Simulation summary

[PBEsol] Al3La3N2O6 [Cm]: shortest bond length from Al to its first coordination sphere = 1.688 angstrom, maximum first-shell bond length around aluminum = 1.919 angstrom
[PBE] Sc2BiLaO6 [R32]: calculated density = 6.579 g cm⁻³, ⟨dNN⟩ = 2.153 angstrom, a-axis length = 5.786 angstrom, c-axis length = 13.94 angstrom, mean Sc-site bond distance (CN = 6) = 2.108 angstrom
[PBEsol] CuLiNa6S4 [C2/m]: mean Cu-site bond distance (CN = 2) = 2.140 angstrom
[SevenNet-0 (machine-learned potential)] VFeNa2O4 [C2/m]: softest optical mode frequency at q = 0 (negative if unstable) = 126.2 cm-1
[PBE] Al2Cu3Rh3 [R-3m]: cell volume per atom = 14 Å³/atom
[AM05] GaBAsSb [P3m1] (remark: without LO-TO splitting): highest Γ-point phonon frequency = 709 cm-1
[PBE+D3(BJ)] Sb2SSeTe, two-dimensional crystal, in-plane εxx = εyy = +1.5% (remark: doubtful): ionization potential = 4.9 eV
[MACE-MPA-0+D3(BJ) (machine-learned potential)] La4N2O3 [Pnnm]: bulk modulus B0 = 90 GPa
[r2SCAN] Al8CuAg3 [C222], (001)-plane biaxial strain: +1.6%, cell clamped out of plane: ⟨dNN⟩ = 2.640 angstrom, shortest bond length from Ag to its first coordination sphere = 2.608 angstrom, maximum first-shell bond length around silver = 2.838 angstrom
[r²SCAN+D3(BJ)] NbOCl3 (niobium oxytrichloride) [P4_2/mnm], external pressure of 3 GPa: calculated energy band gap = 2.6 eV
[r2SCAN] NbZrHfN3 [P3m1], (0001) in-plane biaxial strain of +2.4%: electronic DOS in a window of about ±0.2 eV centered on the Fermi energy = 0.328 states/eV per atom, E_strained − E_unstrained = 17.56 meV atom⁻¹, average of the two in-plane principal stresses (tension taken as positive) = 10.11 GPa
[PBEsol] AgCuN [P-6m2]: calculated density = 7.804 g cm⁻³, ⟨dNN⟩ = 1.969 angstrom, a-axis length = 3.260 angstrom, c-axis length = 4.287 angstrom, d_min(Ag–any atom) = 2.143 angstrom
[PBE] willemite-II Si3N4 [I-43d], +1.12% shear strain between [001] and [110] (remark: without LO-TO splitting): highest Γ-point phonon frequency = 908 cm-1; vs expt.: unstrained Si3N4 (P63/m): highest zone-centre phonon = 1047 cm⁻¹ (Raman)
[PBE] TiZrHfSiO8 [I-4m2], (110)-plane biaxial strain: +2%, cell clamped out of plane: electron effective mass m* = 1.77 m_0
[PBEsol] YRbOTe [Pmm2], (001)-plane biaxial strain: -2.25%, cell clamped out of plane: E_strained − E_unstrained = 9.005 meV atom⁻¹, average of the two in-plane principal stresses (tension taken as positive) = -1.987 GPa
[HSE06] AlSc5N6 [P-6m2]: calculated energy band gap = 1.9 eV
[PBE] LaLuO3 (lanthanum lutetium oxide) [P6_3/mmc]: electron effective mass m* = 0.44 m_0
[PBE] Pt3Mn [Pm-3m], fixed MnNi3 cell: ⟨dNN⟩ = 2.521 angstrom, mean Pt-site bond distance (CN = 12) = 2.521 angstrom
[PET-OMat-S (machine-learned potential)] InTiN2 [P4/mmm]: softest optical mode frequency at q = 0 (negative if unstable) = 42.26 cm-1
[PBE+D3(BJ)] cubic CsO4Cl, -1% strain applied along the [110] axis: electron effective mass m* = 0.57 m_0
[PBEsol] Pt2DySi2 [P4/nmm]: calculated density = 11.92 g cm⁻³, ⟨dNN⟩ = 2.553 angstrom, a-axis length = 4.168 angstrom, mean Dy-site bond distance (CN = 18) = 3.249 angstrom
[r2SCAN] cubic perovskite cesium tin trichloride: calculated smallest direct gap = 1.027 eV; vs expt.: band gap = 2.83 eV (cubic perovskite, powder, 300 K, UV-visible diffuse reflectance)
[PET-OMat-S (machine-learned potential)] NaCuB2Te4 [I422] (remark: without LO-TO splitting): highest Γ-point phonon frequency = 602 cm-1
[GW (G₀W₀@LDA)] HfNF [F-43m], -3.6% strain applied along the [111] axis (remark: doubtful: the step to a band edge, which was taken from another method's bands, may not hold here): calculated smallest direct gap = 5.611 eV
[PET-OMat-S (machine-learned potential)] PbSi5C3Ge3 [Pm]: softest optical mode frequency at q = 0 (negative if unstable) = 37.40 cm-1
[r2SCAN] BiIn2Al2As2Sb [Pmm2], -3% strain applied along the [010] axis: cell volume per atom = 29 Å³/atom
[r2SCAN] ordered In1.5Al1.5N2P [P3m1]: a-axis length = 3.522 angstrom, c-axis length = 17.84 angstrom, calculated density = 4.709 g cm⁻³, ⟨dNN⟩ = 2.115 angstrom, shortest bond length from P to its first coordination sphere = 2.263 angstrom, maximum first-shell bond length around phosphorus = 2.418 angstrom
[PET-MAD-S 1.6 (machine-learned potential)] PbInLi2 [Fm-3m], (001) in-plane biaxial strain of +2%: E_strained − E_unstrained = 1.806 meV atom⁻¹, average of the two in-plane principal stresses (tension taken as positive) = 0.718 GPa
[PBEsol] hcp Cu [P63/mmc]: softest optical mode frequency at q = 0 (negative if unstable) = 111.3 cm-1
[PBE] CeO2 (cerium dioxide) [I4_1/amd] (remark: doubtful: it includes the strain energy of another functional's geometry): energy difference ΔE with respect to the fluorite structure = 128.9 meV atom⁻¹
[PBE0] orthorhombic BTO, (001) in-plane biaxial strain of -2.4%: calculated smallest direct gap = 4.523 eV; vs expt.: unstrained BaTiO3 (tetragonal, P4mm): smallest direct gap = 3.13 eV (single crystal, 298 K, from k^2 extrapolation, optical absorption edge)
[revTPSS] ordered AsTa0.5Nb0.5O4 [Pm]: calculated smallest direct gap = 2.095 eV